DFT results

| Crystal | Space group | experiment | Method | Remark | Result |
|---|---|---|---|---|---|
| Ba4Sb2SiSe11 | Cmc21 | - | r2SCAN+rVV10 shifted to the HSE06 gap | - | refractive index n_a at 589 nm 3.34; b-axis refractive index at 589 nm 3.75; refractive index n_c at 589 nm 3.15 |
| MgCdAsO4F | C2/c | - | HSE06 | - | computed band-gap energy 4.44 eV |
| Cr5As4 | I4/m | - | r2SCAN | - | atomic volume 16.8 Å3/atom |
| AlPdLa | Pnma | - | r2SCAN | - | colour parameter L* 78; CIELAB a* -1; colour coordinate b* 2; C* (CIELAB color) 2 |
| W3Nb3Ta2 | Immm | - | r2SCAN | - | average volume of tantalum atoms by Bader partitioning 16.8 Å3; average volume of niobium atoms by Bader partitioning 14.8 Å3; average volume of tungsten atoms by Bader partitioning 19.7 Å3 |
| Ni6VGe | P4/mmm | - | r2SCAN | - | mean V spin magnetic moment including the spin polarization it induces 0.19 Bohr magnetons |
| SnCuPt2 | P4/mmm | - | r2SCAN | - | atomic volume 15.6 Å3/atom |
| TaMo2B2 | P4/mbm | - | r2SCAN | - | colour parameter L* 77; CIELAB a* -1; colour coordinate b* 0.00; C* (CIELAB color) 1 |
| AuMnSe4 | P2/m | - | r2SCAN | metallic, and in good metals electrons carry most of the heat | bulk/shear modulus ratio 1.65; compressional wave velocity 3.10 km s⁻¹; transverse sound velocity 1.80 km s⁻¹; average sound velocity 1.99 km s⁻¹; θ_D 208 K; lower limit of lattice thermal conductivity 0.46 W/(m·K) |
| Al5Ag3 | Cm | - | r2SCAN | - | colour parameter L* 91; CIELAB a* 1; colour coordinate b* -1; C* (CIELAB color) 1 |
| GaFe3Nb2 | P63/mmc | - | r2SCAN | - | 400–700 nm absorption cross section per volume of a sphere in water in the small-particle limit 12 μm²/μm³; 700–1350 nm absorption cross section per volume of a sphere in water in the small-particle limit 4.0 μm²/μm³ |
| NiAgBr4 | P2/m | - | r2SCAN+U+rVV10 | - | plasma frequency ω_p 1.70 eV; √⟨v_F²⟩ 2.55 ×10⁵ m/s; ρλ 47.3 ×10⁻¹⁶ Ω m²; smallest intraband plasma frequency 1.31 eV; largest principal plasma frequency 2.14 eV; product of resistivity and electron mean free path along the most favourable axis 32.1 ×10⁻¹⁶ Ω m² |
| Sn3AlIr4Y2 | P-4m2 | - | r2SCAN | - | optical reflectivity R at 450 nm 46 %; optical reflectivity R at 550 nm 48 %; optical reflectivity R at 633 nm 50 %; optical reflectivity R at 650 nm 51 % |
| YSiSe3 | P21/c | - | r2SCAN | - | band gap E_g neglecting spin-orbit coupling (r2SCAN) 2.22 eV |
| mullite-type Al2Ga2Bi2O9 | - | - | r2SCAN | - | electron band mass 0.64 m_e |
| Au3Pd2Mg2 | C2/m | - | r2SCAN | - | B_0 127 GPa |
| WPr3O6Cl3 | P63/m | - | r2SCAN | - | per-atom electron population of the occupied Pr(5d) states 1.2; centroid of the occupied Pr 5d PDOS (E_VBM = 0) -2.58 eV; per-atom electron population of the occupied W(5d) states 3.0; centroid of the occupied W 5d PDOS (E_VBM = 0) -4.27 eV; per-atom electron population of the occupied O(2p) states 4.8; centroid of the occupied O 2p PDOS (E_VBM = 0) -2.12 eV |
| Zn2OF2 | Ibam | - | HSE06 | - | computed minimum vertical gap between the valence and conduction bands 3.46 eV; computed band gap including spin-orbit coupling 3.46 eV |
| C4H2BrIN2 | Pnma | volume = 16.75 Å³/atom (293 K, diffraction) | r2SCAN+rVV10 | - | atomic volume 15.7 Å3/atom |
| Y4NiPt3 | Pmm2 | - | r2SCAN | - | bare Drude plasma energy 4.44 eV; minimum Drude plasma frequency over polarization directions 3.09 eV; lowest plasmon energy 12.07 eV; −ε_1/ε_2 at 633 nm 0.09; solar absorptance of an opaque sample 43 %; visible light transmission (VLT) through a 10 nm film 31 % |
| C6H4Cl2 | P21/c | - | r2SCAN+rVV10 | - | modulus of elasticity in shear 5.2 GPa; Young's modulus 13.6 GPa; lateral contraction ratio ν 0.30; theoretical density 1.67 g cm⁻³; bulk modulus 10.8 GPa; Ranganathan–Ostoja-Starzewski anisotropy index 0.53 |
| Ni6WNb | Pmm2 | - | r2SCAN | - | atomic volume 11.8 Å3/atom |
| Ba6AgI5 | C2/m | - | r2SCAN+rVV10 | - | silver electric field gradient (V_zz) -2.08 ×10²¹ V/m²; η_Q(Ag) 0.30 |
| NpNaK2Br6 | P21/c | - | r2SCAN+U | - | Np atomic magnetic moment μ(Np) 3.78 Bohr magnetons |
| Co2Ni5Cu2 | C2/m | - | r2SCAN | - | magnetization 0.84 T; DOS spin polarization at E_F -61 % |
| KCeIn2Br6 | R3 | - | r2SCAN+U | - | conduction-band density-of-states effective mass 33 m_e; effective density of states at the conduction band edge at 300 K 4.8e+21 cm⁻³; energy separation to the next conduction band of the same spin 0.00 eV; energy of the opposite-spin conduction band minimum above the CBM 0.85 eV; hole density-of-states effective mass 20 m_e; 300 K effective density of valence-band states N_V 2.2e+21 cm⁻³ |
| NaCoCO7P | P21 | - | r2SCAN+U | - | formation energy from the elements -1.74 eV per atom |
| C9H6N2O | P-1 | - | r2SCAN+rVV10 | - | electron m* at 8° relative to the a axis 12 m_e; electron effective mass at 8° from the normal to the ac plane 35 m_e |
| Pt4Nb9Ge | I4/mcm | - | r2SCAN | - | colour parameter L* 82; CIELAB a* 1; colour coordinate b* 2; C* (CIELAB color) 2 |
| SnNi2Y | P63/mmc | - | r2SCAN | - | modulus of elasticity in shear 54.2 GPa; Young's modulus 139 GPa; lateral contraction ratio ν 0.28; theoretical density 7.67 g cm⁻³; bulk modulus 104 GPa; Ranganathan–Ostoja-Starzewski anisotropy index 0.17 |
| Ga3AuY | I4mm | - | r2SCAN | - | real part of the relative permittivity at 633 nm -2.8; imaginary part of the dielectric constant at a wavelength of 633 nm 33 |
| ordered TiI1.5Cl1.5 | Pm | - | r2SCAN+U+rVV10 | - | conduction-band effective mass along b 5.1 m_e; m_e* along [101] 9.5 m_e; electron effective mass along a direction 5° from [10−1] 13 m_e |